DFT results

Q: What does DFT-r2SCAN give for Mg₄Hg₂CdF₁₂ (P-31m, trigonal)?
A: The mean atomic volume is 15.1 Å³/atom.

Q: What does DFT-PBE give for LuVGe (I4/mmm, tetragonal)?
A: The mean atomic volume is 18.7 Å³/atom.

Task: estimate the r2SCAN+U result for Ba₂VF₆ (I4/mmm, tetragonal).
Answer: mean atomic volume 15.5 Å³/atom

Q: What does r2SCAN+rVV10 give for LiAu2I3 (C2/m)?
A: The mean atomic volume is 32.8 Å³/atom.

Q: What does r2SCAN+rVV10 give for PdNb2S5 (Cmcm)?
A: The mean atomic volume is 20.6 Å³/atom.

Task: estimate the DFT-r2SCAN result for NaCeSe2 (R-3m).
Answer: mean atomic volume 27.9 Å³/atom

Task: estimate the DFT-r2SCAN result for UNpO6 (Fm-3m).
Answer: mean atomic volume 17.5 Å³/atom

Q: What does DFT-r2SCAN give for FeRh3 (Pm-3m)?
A: The mean atomic volume is 13.5 Å³/atom.

Task: estimate the DFT-r2SCAN result for CsMnI3 (P63/mmc).
Answer: mean atomic volume 41.2 Å³/atom
As measured, it has a volume of 40.42 Å³/atom (diffraction).

Q: What does DFT-r2SCAN give for ZnTiF6 (R-3)?
A: The mean atomic volume is 12.9 Å³/atom.

Q: What does DFT-r2SCAN give for KMg₄N₃ (P4/mmm, tetragonal)?
A: The mean atomic volume is 15.4 Å³/atom.

Task: estimate the DFT-PBE result for Pd₃Ga (Pnma, orthorhombic).
Answer: mean atomic volume 15.2 Å³/atom

Q: What does DFT-PBE give for A15 Ti₃Ir (Pm-3n, cubic)?
A: The mean atomic volume is 15.8 Å³/atom.
In experiments on Ti3Ir (Pm-3n), the volume is 15.71 Å³/atom (diffraction).

Task: estimate the DFT-r2SCAN result for LaCoGeH (P4/nmm, tetragonal).
Answer: mean atomic volume 16.2 Å³/atom

Q: What does DFT-r2SCAN give for Li₂LaAg₂ (I4/mmm, tetragonal)?
A: The mean atomic volume is 21.6 Å³/atom.

Task: estimate the DFT-r2SCAN result for NaMn2As2 (I4/mmm).
Answer: mean atomic volume 19.9 Å³/atom

Task: estimate the HSEsol result for Be₂PdS₃ (P-4m2, tetragonal).
Answer: mean atomic volume 15.4 Å³/atom

Task: estimate the r2SCAN+rVV10 result for needle-like SrHfSe3 (Pnma).
Answer: mean atomic volume 25.4 Å³/atom

Task: estimate the r2SCAN+rVV10 result for LiPbBr₃ (R3c, rhombohedral).
Answer: mean atomic volume 28.7 Å³/atom

Q: What does DFT-HSE06 give for Li3TaO4 (P2/c)?
A: The mean atomic volume is 9.3 Å³/atom.
In experiments on it, the volume is 9.40 Å³/atom (diffraction).

Q: What does DFT-PBE give for LiAuO₂ (C2/m, monoclinic)?
A: The mean atomic volume is 11.8 Å³/atom.

Task: estimate the DFT-r2SCAN result for La₃Au₄ (R-3, rhombohedral).
Answer: mean atomic volume 25.7 Å³/atom

Task: estimate the DFT-r2SCAN result for Mn₅PdSn₂ (P4/mmm, tetragonal).
Answer: mean atomic volume 16.8 Å³/atom

Q: What does r2SCAN+U give for CsKVF7 (P21/m)?
A: The mean atomic volume is 17.7 Å³/atom.

Task: estimate the DFT-PBE result for lithium trifluoroberyllate (LiBeF₃) (Ibam, orthorhombic).
Answer: mean atomic volume 12.7 Å³/atom

Task: estimate the DFT-r2SCAN result for Ta5O7 (I-4m2).
Answer: mean atomic volume 12.1 Å³/atom

Q: What does DFT-PBE give for cation-ordered wurtzite Zn₃WN₄?
A: The mean atomic volume is 12.5 Å³/atom.

Task: estimate the DFT-r2SCAN result for MnSc₂TaN₄ (Cmcm, orthorhombic).
Answer: mean atomic volume 10.5 Å³/atom

Q: What does DFT-r2SCAN give for Sc6ZrGe (P-6m2)?
A: The mean atomic volume is 22.7 Å³/atom.

Task: estimate the r2SCAN+U result for La2Ni2O5 (Pbam).
Answer: mean atomic volume 12.7 Å³/atom

Task: estimate the r2SCAN+rVV10 result for NiCr₂S₄ (C2/m, monoclinic).
Answer: mean atomic volume 16.1 Å³/atom

Q: What does vdW-DF3-opt2 give for PdSeS (P-1, triclinic)?
A: The mean atomic volume is 20.3 Å³/atom.